## rhombohedral CoCu(10-11) slab (space group R-3m), 6.4-Å-thick slab
HISS results
computed Eg: 0.0 eV

## rhombohedral Li2PdTeO6 (space group R3), neutral Te on the Pd site, 40-atom cell, μi = μi(pure element)
PBEsol results
energy of formation: -0.4 eV

## tetragonal CaCo2SiGe (space group I4mm)
HSE06 results
electronic density of states near the Fermi level (within about 0.4 eV): 0.230 states/eV per atom
shear modulus (VRH average): 85.87 GPa
E_Hill: 205.3 GPa
elastic constant C11: 254.3 GPa
elastic constant C12: 53.56 GPa
elastic constant C13: 62.29 GPa

## tetragonal Sr2AuGa4Ge3 (space group P-4m2), substitutional Hg on the Au site, substitution level 1/4
HSE06 results
energy of substitution: 0.6 eV

## orthorhombic silver tricyanomethanide (AgC4N3) (space group Ima2)
r²SCAN+rVV10 results
lattice parameter a: 7.869 Å
cell length b: 9.461 Å
length of lattice vector c: 6.376 Å
experiment: a = 8.064, b = 9.777, c = 6.279 Å (single crystal, 100 K, single-crystal X-ray diffraction, on the paper's own axes)

## V2MoSi2 (space group P4/mbm)
PBEsol+DMFT results
max. long-lived d moment (PM state): 0.236 μB
maximum equal-time d-shell moment: 1.838 μB
mass enhancement factor: 1.255

## tetragonal RuPtAgAl6 (space group P4mm)
r²SCAN results
electronic density of states near the Fermi level (within about 0.4 eV): 0.401 states/eV per atom

## rhombohedral Sr2AsI(11-20) slab (space group R-3m), 13.7-Å-thick slab
PBEsol+D3 results
computed Eg: 1.3 eV

## Cu6InGa (space group P-6m2), neutral Cu vacancy (site 2 of 2), 24-atom cell
r²SCAN results
mean outward relaxation of the nearest neighbours around the defect: -0.019 Å
maximum change in position of a host atom: 0.204 Å

## CdAl2SnO6 (space group P-3m1), Ag substituting for Cd, 1 in 4
LAK results
remark: doubtful: the moment doesn't fit the electron count, so bands are partly filled on this k-mesh
cell spin magnetic moment: 1.162 μB
maximum local spin moment: 0.558 μB

## B2 CaPd(110) slab, 14.7-Å-thick slab
r²SCAN-L results
work function Φ: 3.1 eV

## tetragonal AgCu2Cl4 (space group P-42m)
r²SCAN results
electronic density of states near the Fermi level (within about 0.4 eV): 0.638 states/eV per atom
spin polarization ratio near the Fermi energy: -61.26 %
maximum local spin moment: 0.339 μB

## orthorhombic TaRh2 (space group Cmcm)
r²SCAN+SOC results
electronic density of states near the Fermi level (within about 0.2 eV): 0.623 states/eV per atom

## monoclinic Mg3Cd2Zn3S8 (space group Pm), substitutional Ga on the Mg site (site 3 of 3), substitution level 1/6
r²SCAN results
remark: doubtful: the moment doesn't fit the electron count, so bands are partly filled on this k-mesh
cell spin magnetic moment: 0.703 μB
maximum local spin moment: 0.181 μB

## cubic Ti6Pt7Al16 (space group Fm-3m), substitutional Hf on the Ti site, substitution level 1/6
PBEsol results
energy of substitution: -0.3 eV

## alpha-magnesium sesquicarbide(100) slab, 13.2-Å-thick slab
HSE06 results
IP: 5.2 eV

## tetragonal Lu2NbVO8 (space group I-4m2)
r²SCAN results
onset energy of strong light absorption (abs. coeff. 10/μm): 4.131 eV
reflectance (589 nm): 13.88 %
refractive index at a wavelength of 589 nm: 2.187
extinction coefficient at 589 nm: 0.000
refractive index at a wavelength of 193 nm: 2.314
extinction coefficient at 193 nm: 1.045

## Fe3PtNi2, (110) film, about 7 Å thick (on the ordered crystal's own axes), with W for the outermost Fe
HISS results
remark: doubtful
work function Φ: 4.8 eV

## trigonal Sn3PtS5Se3 (space group P3m1), substitutional In on the Sn site (site 2 of 3), substitution level 1/9
HSE06+D3(BJ) results
computed widest gap in the density of states around EF: 0.998 eV
computed HOMO-LUMO energy gap ΔEHL: 0.000 eV

## trigonal AgGaP2Se6 (space group P-31c)
LDA results
computed widest gap in the density of states around EF: 0.353 eV
computed HOMO-LUMO energy gap ΔEHL: 0.353 eV
experiment: AgGaP2Se6 (α, orthorhombic, Pbca): band gap 2.6 eV

## orthorhombic MgVO3(110) slab (space group Cmcm), 9.3-Å-thick slab
PET-OMat-S (machine-learned potential) results
E_surf: 1.2 J m⁻²

## rhombohedral ScIn2Se4 (space group R-3m)
rev-vdW-DF2 results
electronic density of states near the Fermi level (within about 0.2 eV): 0.528 states/eV per atom

## cubic Rb2PdF6(111) slab (space group Fm-3m), 9.9-Å-thick slab
HSE06 results
computed Eg: 4.8 eV

## monoclinic Ti4Ir4SiGe3 (space group Pm)
HSE06 results
computed Eg: 0.0 eV

## monoclinic In8P3As5 (space group Cm)
r²SCAN results
lattice parameter a: 14.78 Å
cell length b: 8.531 Å
length of lattice vector c: 7.383 Å

## zircon lutetium orthovanadate
DD-RSH-CAM results
computed Eg: 6.0 eV
experiment: optical gap 3.76 eV (at an unstated temperature, by optical absorption, on a single crystal)

## tetragonal V2Mo(110) slab (space group I4/mmm), 8.5-Å-thick slab
mBEEF results
electronic density of states near the Fermi level (within about 0.2 eV): 1.099 states/eV per atom

## trigonal Hf2Ni3CuAl2 (space group P3m1), neutral Al vacancy defect (next to 6 Ni), simulation box of 32 atoms
HSE06 results
electronic density of states near the Fermi level (within about 0.4 eV): 0.394 states/eV per atom

## monoclinic Ru5Rh2Al7 (space group P2/m), substitutional Cu on the Rh site, substitution level 1/4
HSE06 results
electronic density of states near the Fermi level (within about 0.4 eV): 0.329 states/eV per atom

## hexagonal dinickel germanide (Ni2Ge) (space group P-62m)
MACE-MPA-0 (machine-learned potential) results
enthalpy of formation: -0.3 eV/atom
experiment: Ni2Ge (Pnma): formation enthalpy -111 kJ/mol

## tetragonal SrRh2Sn2 (space group P4/nmm), neutral Rh on the Sn site (4-fold site), 30-atom cell, μi = μi(pure element)
PET-OMat-S (machine-learned potential) results
energy of formation: 1.2 eV

## triclinic ZrSe2Br2 (space group P-1)
DD-r²SCANH results
computed widest gap in the density of states around EF: 2.554 eV
computed HOMO-LUMO energy gap ΔEHL: 2.554 eV